Simulation summary

Task: estimate the revPBE+D3 result for wurtzite InN in P63mc.
Answer: volume 15.7 Å³ per atom
In the lab, it shows a volume of 15.39 Å³/atom (diffraction).

Task: estimate the r²SCAN result for Er in P63/mmc.
Answer: volume 31.2 Å³ per atom
As measured, it has a volume of 30.64 Å³/atom (diffraction).

Q: What does r2SCAN+U give for rock-salt thulium monotelluride in No. 225 (4f in valence)?
A: The volume is 32.4 Å³ per atom.
In the lab, it shows a volume of 31.95 Å³/atom (diffraction).

Q: What does r2SCAN0 give for D022 VNi3 in I4/mmm?
A: The volume is 10.9 Å³ per atom.
When it is measured, the volume is 11.14 Å³/atom (diffraction).

Q: What does r²SCAN give for barium chromate(V) in No. 166?
A: The volume is 15.7 Å³ per atom.
When it is measured, the volume is 15.74 Å³/atom (diffraction).

Task: estimate the PBE result for B2 AlPd in No. 221.
Answer: volume 14.6 Å³ per atom

Q: What does BLYP give for rock-salt lanthanum antimonide?
A: The volume is 37.2 Å³ per atom.
As measured, LaSb (Fm-3m) has a volume of 34.35 Å³/atom (diffraction).

Task: estimate the r2SCAN+D4 result for FeSb$_2$O$_4$ in No. 135.
Answer: volume 15.5 Å³ per atom
In the lab, it shows a volume of 15.60 Å³/atom (diffraction).

Task: estimate the PBEsol result for Ni3Si in Pm-3m.
Answer: volume 10.4 Å³ per atom

Q: What does vdW-DF2 give for zinc-blende ZnSe in No. 216?
A: The volume is 25.6 Å³ per atom.
Measurements on it find a volume of 22.76 Å³/atom (diffraction).

Q: What does optB88-vdW give for rock-salt YbSe in Fm-3m?
A: The volume is 24.8 Å³ per atom.
Experiment gives it a volume of 26.09 Å³/atom (diffraction).

Q: What does RPBE give for ZrSe3 in P21/m?
A: The volume is 30.5 Å³ per atom.
Measurements on it find a volume of 23.74 Å³/atom (diffraction).